Al3In3As4Sb2 (space group Cm, #8) by GGA-PBEsol → atomic volume 27.4 Å³ per atom
CoCs2SeSF (space group Cm, #8), -1% [11-20] uniaxial strain by HSE → atomic volume 23.1 Å³ per atom
Hg3Cd2S2Te3 (space group Imm2, #44), at a pressure of 4.5 GPa by r²SCAN → atomic volume 23.8 Å³ per atom
MgFeMnV (space group F-43m, #216) by r²SCAN (remark: doubtful) → atomic volume 14.9 Å³ per atom
Ni4PtPd4Co4 (space group I4/m, #87) by PET-OMat-S (machine-learned potential) → atomic volume 12.7 Å³ per atom
BiAg6Au2 (space group Immm, #71) by HSE → atomic volume 19.0 Å³ per atom
TaO2 (space group R-3m) by BEEF-vdW (remark: doubtful: it relaxed to a cell whose proportions differ from the given one's by over 8%) → atomic volume 13.5 Å³ per atom; vs expt.: TaO2 (I41/a): volume 11.31 Å³/atom (diffraction)
ZrCoPtAl (space group F-43m) by MACE-MPA-0 (machine-learned potential) → atomic volume 15.5 Å³ per atom
La6SiC2I6 (space group C2/m, #12) by r2SCAN+D3(BJ) → atomic volume 33.4 Å³ per atom
InFe2Mn (space group P4/mmm, #123) by r²SCAN → atomic volume 14.6 Å³ per atom
ZnAg2SiO4 (space group Pc, #7), ε_biax = -1.6% in the (001) plane by PET-MAD-S 1.6 (machine-learned potential) → atomic volume 12.8 Å³ per atom; vs expt.: unstrained ZnAg2SiO4 (Pc): volume 12.98 Å³/atom (diffraction)
TiCu2CaS4 (space group I222, #23), at a pressure of 3 GPa by WC → atomic volume 17.9 Å³ per atom
InTa2Se2S2 (space group Cc, #9), Cc atomic arrangement with 71% mixed pairs by GGA-PBEsol → atomic volume 22.8 Å³ per atom
Au5HfY4 (space group P4/mmm, #123) by GGA-PBEsol → atomic volume 21.6 Å³ per atom
W2HfSi2C5 (space group R3m, #160) by PET-OMAD-S (machine-learned potential) → atomic volume 12.3 Å³ per atom
Co2C (space group Pbcn, #60) by GGA-PBEsol → atomic volume 8.8 Å³ per atom; vs expt.: Co2C (Pnnm): volume 9.38 Å³/atom (diffraction)
Pb4Te3Se (space group Pm-3m) by rMS-RPBEl → atomic volume 33.5 Å³ per atom
Cu7Pd3 (space group C2/m, #12), -2.4% [001] uniaxial strain by MEAM (force field) → atomic volume 12.1 Å³ per atom
Pd6MnZn (space group P4/mmm, #123) by MACE-MPA-0 (machine-learned potential) → atomic volume 15.2 Å³ per atom
Cd3N2 (space group R-3c, #167) by vdW-DF-cx → atomic volume 15.6 Å³ per atom
MoFeBa2O6 (space group P4/mmm, #123) by r²SCAN (remark: doubtful) → atomic volume 13.2 Å³ per atom; vs expt.: MoFeBa2O6 (Fm-3m): volume 13.13 Å³/atom (diffraction)
La2CCl2 (space group P-3m1, #164) by LDA+U → atomic volume 24.6 Å³ per atom
CdZnFr2As2 (space group P-6m2, #187), ε_biax = +1.5% in the (0001) plane by SG4 → atomic volume 33.7 Å³ per atom
Nb2Ta5 (space group I4/mmm, #139), ε_biax = -4.5% in the (001) plane by GGA-PBEsol → atomic volume 17.0 Å³ per atom